formula & space group & case & method & remark & calculated lowest direct bandgap [eV] & experiment \\
\hline
monoclinic Ba2CaMoO6 & C2/m & (010) facet, film 5.9 angstroms in thickness & HSE12s+SOC & - & 3.939 & - \\
tetragonal MoO6Sc2 & P4_2/mnm & (001) facet, film 9.3 angstroms in thickness & DFT-HSE06 & - & 3.174 & - \\
orthorhombic BeHg2Te3 & Cmc2_1 & (100) facet, film 13.1 angstroms in thickness & DFT-PBEsol & - & 1.099 & - \\
Ga2Al3As2Sb3 & R3m & (11-20) surface, 8.4 Å film & DFT-HSE06 & - & 1.833 & - \\
rhombohedral HgMg2Se5Zn2 & R3m & (11-20) facet, film 8.3 angstroms in thickness & DFT-r2SCAN & - & 2.061 & - \\
rhombohedral GaIn3N5Sc & R3m & (11-20) facet, film 5.2 angstroms in thickness & DFT-r2SCAN & - & 0.870 & - \\
monoclinic HfPtS4 & C2/m & - & HSE06+D3(BJ) & - & 1.993 & - \\
LaTaO4 & Cmc21 & - & DFT-HSE06 & - & 5.187 & - \\
orthorhombic InN3Sc2 & Cmcm & (001) facet, film 6.8 angstroms in thickness & DFT-r2SCAN & - & 1.864 & - \\
orthorhombic Al2As3Ga & Pmn2_1 & (100) facet, film 10.0 angstroms in thickness & HISS & - & 2.016 & - \\
Fr4RbBr5 & Immm & (001) surface, 12.8 Å film & r2SCAN+rVV10 & - & 4.008 & - \\
rhombohedral Cd2Se3TeZn2 & R3m & (11-20) facet, film 8.4 angstroms in thickness & DFT-HSE06 & - & 2.279 & - \\
rhombohedral Pb4S5Sn & R-3m & (11-20) facet, film 8.3 angstroms in thickness & DFT-HSE06 & - & 1.660 & - \\
monoclinic HfPt4S2Se8 & Cm & - & HSEsol & - & 0.610 & - \\
triclinic Cl3INV & P-1 & 2D sheet, 2-layer & r2SCAN+D3(BJ) & - & 1.345 & - \\
Sb2S2Te & R-3m & sheet, 2 layers & rMS-RPBEl & - & 1.173 & - \\
tetragonal Cl2LiRb & P4/nmm & (100) facet, film 4.7 angstroms in thickness & r2SCAN+rVV10 & - & 5.786 & - \\
monoclinic La2O6SnSr & P2_1/c & (001) facet, film 12.0 angstroms in thickness & DFT (LDA) & - & 1.961 & - \\
orthorhombic HgMgS2 & Pmc2_1 & (010) facet, film 21.0 angstroms in thickness & HSEsol & - & 2.240 & - \\
tetragonal CdSe5Sn4 & I4/m & - & HISS & - & 0.632 & - \\
rhombohedral Al5P2Sb3 & R3m & (11-20) facet, film 4.2 angstroms in thickness & DFT-HSE06 & - & 2.476 & - \\
monoclinic O4TiZr & C2/m & (001) facet, film 7.2 angstroms in thickness & DFT-HSE06 & - & 4.648 & bulk O4TiZr (alloy, Pbcn): band gap = 3.65 eV (diffuse reflectance at room temperature) \\
orthorhombic KP & P2_12_12_1 & - & HISS & - & 2.047 & - \\
monoclinic AlIn2P3 & Cm & (010) facet, film 6.1 angstroms in thickness & DFT-HSE06 & - & 1.387 & - \\
tetragonal AsLa2Sb & P4/mmm & (110) facet, film 12.6 angstroms in thickness & HISS+SOC & doubtful: the gap is so narrow that the bands may be crossed or inverted & 0.035 & - \\
AcAt3 & P63/m & (0001) surface, 12.3 Å film & DFT-HSE06 & - & 3.138 & - \\
trigonal Ca2O3Sr & P-3m1 & (10-10) facet, film 9.0 angstroms in thickness & DFT-HSE06 & - & 1.592 & - \\
tetragonal F3Li2Rb & I4/mmm & (100) facet, film 3.9 angstroms in thickness & GW (G0W0 from r2SCAN) & doubtful & 9.969 & - \\
monoclinic AgInSeTe & Cc & - & sX-LDA & - & 0.763 & - \\
orthorhombic Cd4HgSeTe4 & Imm2 & (100) facet, film 6.8 angstroms in thickness & DFT-HSE06 & - & 2.038 & - \\
trigonal F3Y & P-3c1 & - & r2SCAN+SOC & - & 8.442 & - \\
monoclinic GeO6Si2 & C2/c & (010) facet, film 11.1 angstroms in thickness & DFT-HSE06 & - & 4.595 & - \\